First-principles data

r2SCAN+rVV10 run on Al4 Ho3 Pt4 (Immm) (remark: 4f levels left out) finished: calculated bandgap energy = 0.00 eV
r²SCAN run on Al1 P3 Si1 (Pnma) finished: volume per atom = 17.8 Å³/atom [experimental value: volume = 17.61 Å³/atom (diffraction)]
r²SCAN run on HfTaVN (P4/nmm), (001) surface finished: vacuum work function = 2.91 eV
r²SCAN run on SrMg11Cu (C2/m) finished: modulus of rigidity = 24 GPa, Young's modulus = 59 GPa